## Ga3SbS4 (I4/mmm), As substituting for Sb, 1 in 4
GGA-PBE results
unit cell dimension a: 5.438 Å
c-axis length: 10.95 Å
average bond length at the dopant site (6 nearest neighbors): 2.678 Å
ΔV<sub>atom</sub>/V<sub>atom</sub>: -0.995 %

## orthorhombic Co<sub>3</sub>Pd (Imm2)
GGA-PBEsol results
unit cell dimension a: 2.571 Å
b-axis length: 8.213 Å
c-axis length: 4.407 Å
mass density: 10.11 g/cm3
nearest-neighbor distance averaged over all atoms: 2.485 Å
shortest interatomic distance d<sub>min</sub>: 2.475 Å

## Si2GeO6 (C2)
GGA-PBEsol results
unit cell dimension a: 8.664 Å
b-axis length: 4.932 Å
c-axis length: 5.511 Å

## orthorhombic HfTiGe<sub>2</sub> (Amm2), hafnium-site zirconium, x_Zr = 25%
GGA-PBEsol results
unit cell dimension a: 7.503 Å
b-axis length: 3.802 Å
c-axis length: 4.765 Å
average bond length at the dopant site (12 nearest neighbors): 2.962 Å
ΔV<sub>atom</sub>/V<sub>atom</sub>: 0.112 %

## orthorhombic HfZrH<sub>4</sub> (Imma), zirconium-site tantalum (site 2 of 2), substitution level 1/4
r²SCAN results
unit cell dimension a: 6.420 Å
b-axis length: 10.11 Å
c-axis length: 6.437 Å
average bond length at the dopant site (8 nearest neighbors): 1.975 Å
ΔV<sub>atom</sub>/V<sub>atom</sub>: -2.286 %

## stannite CuZn<sub>2</sub>GaSe<sub>4</sub> (I-42m)
GGA-PBEsol results
unit cell dimension a: 5.614 Å
c-axis length: 11.15 Å

## Janus SnSSe, selenium-site antimony, +0.75% biaxial strain in the (0001) plane, 1/9 doping
PBE+D3(BJ) results
unit cell dimension a: 3.782 Å
c-axis length: 5.831 Å
average bond length at the dopant site (3 nearest neighbors): 2.952 Å
ΔV<sub>atom</sub>/V<sub>atom</sub>: -0.235 %

## ZrTe2 (P-3m1)
PBE+D3(BJ) results
unit cell dimension a: 3.864 Å
c-axis length: 6.518 Å
mass density: 6.825 g/cm3
nearest-neighbor distance averaged over all atoms: 2.881 Å
mean layer spacing: 6.518 Å
measured: a = 3.956, c = 6.657 Å, density = 6.38 g/cm³

## tetragonal zirconium oxysulfide (P4/nmm)
GGA-PBE results
unit cell dimension a: 3.610 Å
c-axis length: 6.392 Å
mass density: 5.552 g/cm3
nearest-neighbor distance averaged over all atoms: 2.383 Å
shortest interatomic distance d<sub>min</sub>: 2.199 Å
measured: ZrOS (cubic, P213): density = 4.87 g/cm³

## alpha-cristobalite silica
GGA-PBE results
unit cell dimension a: 5.075 Å
c-axis length: 7.074 Å
mass density: 2.191 g/cm3
nearest-neighbor distance averaged over all atoms: 1.636 Å
shortest interatomic distance d<sub>min</sub>: 1.636 Å
measured: a = 4.973, c = 6.926 Å (α-cristobalite), density = 2.26 g/cm³ (cristobalite, X-ray density, phase in fly ash sintered at 1200 C, X-ray diffraction)

## tetragonal ThRu<sub>2</sub>Ge<sub>2</sub> (I4/mmm), germanium-site arsenic, substitution level 1/10
r²SCAN results
unit cell dimension a: 4.279 Å
c-axis length: 9.954 Å
average bond length at the dopant site (5 nearest neighbors): 2.470 Å
ΔV<sub>atom</sub>/V<sub>atom</sub>: -0.060 %

## trigonal Ge<sub>2</sub>SbGaTe<sub>4</sub>Se (P3m1), antimony-site tin, substitution level 1/4
rVV10 results
unit cell dimension a: 4.219 Å
c-axis length: 16.82 Å
average bond length at the dopant site (6 nearest neighbors): 3.146 Å
ΔV<sub>atom</sub>/V<sub>atom</sub>: -0.214 %

## TaMo3S6Se2 (Pm)
PBE+D3(BJ) results
unit cell dimension a: 5.574 Å
b-axis length: 3.220 Å
c-axis length: 12.20 Å
conventional unit cell angle β: 90.21 degrees

## LiOH (P4/nmm), Mn substituting for Li, under -1% of biaxial strain in the (001) plane, 1 in 8
PBE+D3(BJ) results
unit cell dimension a: 3.471 Å
c-axis length: 4.137 Å
average bond length at the dopant site (4 nearest neighbors): 2.062 Å
ΔV<sub>atom</sub>/V<sub>atom</sub>: 0.731 %

## wurtzite GaN (P63mc), C substituting for N, under -0.75% of biaxial strain in the (0001) plane, 1 in 18
GGA-PBEsol results
unit cell dimension a: 3.159 Å
c-axis length: 5.234 Å
average bond length at the dopant site (4 nearest neighbors): 1.944 Å
ΔV<sub>atom</sub>/V<sub>atom</sub>: 0.535 %

## Cs4WSeO6 (P3)
LDA results
unit cell dimension a: 6.564 Å
c-axis length: 7.876 Å
mass density: 5.030 g/cm3
nearest-neighbor distance averaged over all atoms: 2.162 Å
average distance from Cs to its 6 nearest neighbors: 3.074 Å

## tetragonal B<sub>2</sub>Te<sub>5</sub> (I4/m)
GGA-PBE results
unit cell dimension a: 7.989 Å
c-axis length: 6.162 Å

## monoclinic HgAl<sub>2</sub>Se<sub>4</sub> (C2), aluminum-site tin (site 2 of 2), biaxial ε<sub>∥</sub> = +3% on (110), 25% Sn
GGA-PBEsol results
unit cell dimension a: 8.161 Å
b-axis length: 11.11 Å
c-axis length: 5.847 Å
average bond length at the dopant site (4 nearest neighbors): 2.696 Å
ΔV<sub>atom</sub>/V<sub>atom</sub>: 2.409 %

## trigonal HfSeTe (P3m1), selenium-site bismuth, substitution level 1/9
PBE+D3(BJ) results
unit cell dimension a: 3.794 Å
c-axis length: 6.421 Å
average bond length at the dopant site (3 nearest neighbors): 2.930 Å
ΔV<sub>atom</sub>/V<sub>atom</sub>: 0.749 %

## rhombohedral ScInO<sub>3</sub> (R-3)
LDA results
unit cell dimension a: 5.361 Å
c-axis length: 14.19 Å
mass density: 5.860 g/cm3
nearest-neighbor distance averaged over all atoms: 2.053 Å
shortest interatomic distance d<sub>min</sub>: 2.041 Å

## cubic Li<sub>2</sub>PdAl (F-43m), aluminum-site germanium, substitution level 1/8
GGA-PBE results
unit cell dimension a: 6.097 Å
average bond length at the dopant site (8 nearest neighbors): 2.607 Å
ΔV<sub>atom</sub>/V<sub>atom</sub>: -0.232 %

## cubic Ta<sub>3</sub>SiC<sub>4</sub> (P-43m)
GGA-PBEsol results
unit cell dimension a: 4.705 Å

## monoclinic SnSi<sub>7</sub>C<sub>8</sub> (Pm)
r²SCAN results
unit cell dimension a: 5.442 Å
b-axis length: 3.134 Å
c-axis length: 10.30 Å

## BiSbTe<sub>3</sub>, freestanding sheet
LDA results
unit cell dimension a: 4.260 Å
b-axis length: 7.400 Å
separation of the outermost nuclei along the surface normal: 7.436 Å